DFT results

PBE+D3(BJ) run on BiSb3Te6 (Cm), neutral Te vacancy (site 2 of 6), 30-atom cell finished: mean outward shift of the defect site's first shell of neighbours = -0.149 Å, largest shift of a host atom = 0.159 Å
DFT (PBEsol) run on InCl, two-dimensional crystal finished: calculated band gap = 2.6 eV
DFT (PBE) run on Mo2Fe, (001) thin film, about 13 Å thick ({110} on the underlying cubic axes), with W for the outermost Mo finished: net moment = 0.7 μB/atom
AM05 run on Ga5AlP6 (P3m1), Cd substituting for Al, 1 in 4 finished: calculated widest gap near the Fermi level = 1.116 eV, calculated gap between filled and empty levels = 0.000 eV
r2SCAN+D3(BJ) run on CdCl2 (R-3m), two-dimensional crystal, 1 layer finished: electron affinity = 3.8 eV
DFT (PBEsol) run on Ge2Si (I-4m2) finished: calculated widest gap near the Fermi level = 0.425 eV, calculated gap between filled and empty levels = 0.425 eV
DFT-LDA run on B20 NiSi(001), 4.5 Å film finished: density of states within about 0.2 eV of the Fermi level = 0.413 states/eV per atom
PET-OMAD-S (machine-learned potential) run on MgBC(11-20) (P-6m2), 5.7 Å film finished: surface energy = 1.7 J/m2
DFT (PBEsol) run on ZrTiSi2 (Pmc2_1) (remark: without LO-TO splitting) finished: top optical phonon = 439 cm-1
DFT (PBEsol) run on RuPd2NiGe2 (P-4m2), neutral Ni vacancy, 24-atom cell, from the pure elements finished: defect formation energy = 0.1 eV
DFT (PBEsol) run on CrSi2 (I4/mmm), neutral H interstitial, 27-atom cell finished: density of states within about 0.4 eV of the Fermi level = 0.185 states/eV per atom
DFT (PBEsol) run on SnGeSe4, two-dimensional crystal (remark: doubtful: the gap is so narrow that the bands may be inverted) finished: hole mass (harmonic mean over directions) = 0.317 m_e
LDA (VWN) run on 1T-CrTe2 (P-3m1) finished: net moment = 0.8 μB/atom; vs experiment: saturation moment per atom = 0.7 μB (magnetisation)
PW91 run on KRbSn2O3 (R-3m) (remark: doubtful: it includes the strain energy of another functional's geometry) finished: energy of mixing from Rb2Sn2O3 and K2Sn2O3 in the R-3m structure = 2.648 meV/atom
DFT (r2SCAN) run on Ge3SSeTe (Cm), (010) surface, 4.0 Å film finished: calculated band gap = 1.1 eV
DFT (PBEsol) run on rhombohedral Bi (R-3m), (11-20) surface, 4.5 Å film (remark: doubtful) finished: density of states within about 0.2 eV of the Fermi level = 0.279 states/eV per atom
PBE+D4 run on α-Ga2O3 (R-3c), (0001) surface, 13.4 Å film (remark: doubtful: it includes the strain energy of another functional's geometry) finished: surface energy = 1.4 J/m2
DFT (r2SCAN) run on Lu2VAsO8 (I-4m2) finished: energy of formation = -2.9 eV/atom
PBE+D3(BJ) run on Al4As3P (P-43m) finished: longitudinal speed of sound in a polycrystal = 6.226 km/s, transverse speed of sound in a polycrystal = 3.514 km/s, elastic Debye temperature = 414.7 K
HSE06@PBE run on WSSe (P-3m1), two-dimensional crystal, 1 layer finished: calculated smallest direct gap = 2.354 eV; vs experiment: WSSe (alloy, P63/mmc): optical gap = 1.77 eV (1 layer, micro-photoluminescence peak)
DFT (r2SCAN) run on rock-salt TaC (remark: doubtful) finished: density of states within about 0.4 eV of the Fermi level = 0.290 states/eV per atom
DFT (r2SCAN) run on GaAl3P4 (Cc) finished: calculated band gap = 1.9 eV
DFT (PBEsol) run on CuZnH3 (Pm-3m) finished: density of states within about 0.4 eV of the Fermi level = 0.229 states/eV per atom
DFT (PBE) run on TaNbP2 (Pc) finished: volume = 16 Å³/atom